We ran DFT-PBEsol on Sc5PdNi4 (space group P4/mmm) and found that its volume is 15.7 Å³ per atom.

We ran PET-OMat-S (machine-learned potential) on the rubidium uranium gold selenide RbUAuSe3 (space group Cmcm, #63) and found that its volume is 29.6 Å³ per atom.

When the potassium silver arsenide K3Ag3As2 (space group R-3m, #166) is calculated with TM, the volume is 26.5 Å³ per atom. In the lab, it shows a volume of 27.64 Å³/atom (diffraction).

We ran DFT-PBEsol on VRu2Ni (space group P4/mmm) and found that its volume is 12.4 Å³ per atom.

We ran MACE-MPA-0 (machine-learned potential) on ordered IrAl0.5Ga0.5O4 (space group Imm2, #44) and found that its volume is 10.4 Å³ per atom.

We ran DFT-PBEsol on ordered Ta0.375Nb0.625 (space group Im-3m, #229) and found that its volume is 17.6 Å³ per atom.

We ran PET-OMat-S (machine-learned potential) on intermetallic MgSc5Cu3Ni3 (space group Imm2, #44) and found that its volume is 16.2 Å³ per atom.

When the sodium radium silver arsenide NaRaAgAs2 (space group F222, #22) is calculated with PET-MAD-S 1.6 (machine-learned potential), the volume is 25.7 Å³ per atom.

When intermetallic Pd6Pt2In (space group Immm, #71) is calculated with HISS, the volume is 15.3 Å³ per atom.

We ran DFT-PBEsol on ordered ZnS0.25Te0.125Se0.625 (space group Pm, #6) and found that its volume is 22.3 Å³ per atom.

When intermetallic Pt2Cu (space group Cmcm, #63) is calculated with SevenNet-l3i5 (machine-learned potential), the volume is 14.5 Å³ per atom.

We ran PET-OMat-S (machine-learned potential) on ordered Mg0.5Zn0.25Cd0.25S (space group Cm, #8) and found that its volume is 23.1 Å³ per atom.

We ran PET-MAD-S 1.6 (machine-learned potential) on ordered Mg0.5Hg0.5F (space group R-3m, #166) and found that its volume is 17.5 Å³ per atom.

When ordered Sb2PTe0.5S1.5 (space group Cm, #8) is calculated with r2SCAN+D3(BJ), the volume is 25.1 Å³ per atom.

We ran AM05 on AlLiKCsH6 (space group F-43m, #216) and found that its volume is 13.4 Å³ per atom.

We ran optPBE-vdW on ordered Ba0.25Ca0.75MgBi2 (space group I4mm, #107) and found that its volume is 31.7 Å³ per atom.

When Al4NP3 (space group R3m, #160) is calculated with DFT-PBEsol, the volume is 17.8 Å³ per atom.

When TiNb3C2P2 (space group P3m1) is calculated with DFT-r2SCAN, the volume is 13.4 Å³ per atom.

When ordered Hf0.5Ti0.5Ni4 (space group P4/m, #83) is calculated with SevenNet-l3i5 (machine-learned potential), the volume is 12.0 Å³ per atom.

We ran MACE-MPA-0 (machine-learned potential) on Cr2MnTeO8 (space group Cmmm, #65) (remark: not the ground state) and found that its volume is 10.7 Å³ per atom.

When intermetallic Pd4Cu5 (space group I4/mmm, #139) is calculated with DFT-PBEsol, the volume is 12.9 Å³ per atom.

When scandium tantalate (space group Pmn2_1, #31) is calculated with DFT-r2SCAN, the volume is 19.5 Å³ per atom.

We ran DFT-r2SCAN on Mg4PdAu2 (space group R-3m) and found that its volume is 18.6 Å³ per atom.

We ran DFT-PBEsol on intermetallic Pd2AuSn4 (space group C2/m, #12) and found that its volume is 21.6 Å³ per atom.

We ran r2SCAN+D3(BJ) on Ge3AsP2 (space group C2/m, #12) and found that its volume is 22.1 Å³ per atom.

We ran DFT-r2SCAN on Y6AlSb2 (space group P-62m) and found that its volume is 28.5 Å³ per atom.

We ran DFT-r2SCAN on the hafnium selenide Hf5Se4 (space group I4/m, #87) and found that its volume is 21.2 Å³ per atom.

We ran PET-OMAD-S (machine-learned potential) on ordered Cd0.5Zn0.5GeAs2 (space group I-4, #82) and found that its volume is 23.7 Å³ per atom.

When SnNiRhLaAs (space group P4/nmm, #129) is calculated with SevenNet-0 (machine-learned potential), the volume is 19.6 Å³ per atom.

We ran DFT-HSE06 on Rb3NaAu2BiSb (space group Pm) and found that its volume is 36.4 Å³ per atom.

When MnCo5Ga4 (space group P4/mmm) is calculated with MACE-MPA-0 (machine-learned potential), the volume is 11.9 Å³ per atom.

We ran DFT-r2SCAN on the yttrium neptunium hydride Y3NpH8 (space group Pm-3m, #221) (remark: not the ground state; doubtful: the cells may be in different spin or electronic states, so their differences needn't come from the stated change) and found that its volume is 11.8 Å³ per atom.